In experiments on WAlO4 (C2/m), the volume is 9.78 Å³/atom (diffraction). When WAlO4 (Immm) is calculated with r2SCAN, the volume per atom is 10.2 Å^3/atom.
We ran PET-MAD-S 1.6 (machine-learned potential) on NbP2 (C2/m) (-3% biaxial strain in the (010) plane) and found that its volume per atom is 15.4 Å^3/atom.
We ran HSE06 on CdZn5STe3Se2 (Pm) and found that its volume per atom is 26.3 Å^3/atom.
When Na2InBiBr6 (R3) is calculated with PBEsol, the volume per atom is 33.2 Å^3/atom.